Hf3ZrSSe7, 2D sheet / PBEsol / EA: 5.14 eV
B6O in R-3m, -1.5% uniaxial strain along [0001] / LDA / theoretical E_gap: 1.95 eV
Ag2AlBC2 in P-6m2, at 2 GPa / PBEsol / D(E) averaged from about 0.2 eV below to about 0.2 eV above E_F: 0.222 states/eV per atom
CaC2-type BaO2, -2% biaxial strain in the (110) plane / vdW-DF-cx / strain energy: 7.417 meV atom⁻¹ / avg. in-plane stress (+ = tension): -3.813 GPa
TiVSi2 in Cmmm / PBE / DOS at the Fermi level: 0.654 states/eV per atom
InGaTe2 in P-6m2 / LDA (remark: doubtful: the gap is so narrow that the bands may be crossed or inverted) / theoretical minimum direct band gap: 0.061 eV
Co2Ni5 in Immm / MEAM (force field) (remark: without LO-TO splitting) / highest optical phonon frequency at Γ: 326 1/cm
SnSTe in P3m1 / PBE+D3(BJ) / mean atomic volume: 26.1 Å3/atom
AlBNSb in P-6m2 / r2SCAN+D3(BJ)-ATM (remark: doubtful: it relaxed to a cell whose proportions differ from the given one's by over 8%) / theoretical E_gap: 0.00 eV
GeSi5N8 in Pm, +3% uniaxial strain along [010], other dimensions held / GFN1-xTB (tight binding) / strain energy: 11.11 meV atom⁻¹ / axial stress under uniaxial loading (tensile positive): 10.04 GPa
marcasite-type RuAs2 in Pnnm / RPBE / mean atomic volume: 17.5 Å3/atom; vs measured: volume 16.61 Å³/atom (diffraction)
Ta3SbS10 in P4mm / LDA (remark: doubtful: it includes the strain energy of another functional's geometry) / E_form: -0.35 eV atom⁻¹
MnV2O6 in C2/m, at 8 GPa / LDA / maximum atom-resolved spin moment: 3.799 μ_B
In2ScAlN4 in R3m, +0.5% biaxial strain in the (0001) plane / SevenNet-0 (machine-learned potential) / strain energy: 0.646 meV atom⁻¹ / avg. in-plane stress (+ = tension): 1.787 GPa
SbFeO3 in R3c / PBE / magnetization M: 0.00 μ_B/atom
GeS, 2D sheet, +0.8% uniaxial strain in its plane, at right angles to a shortest lattice vector / PBE / ionization energy: 4.54 eV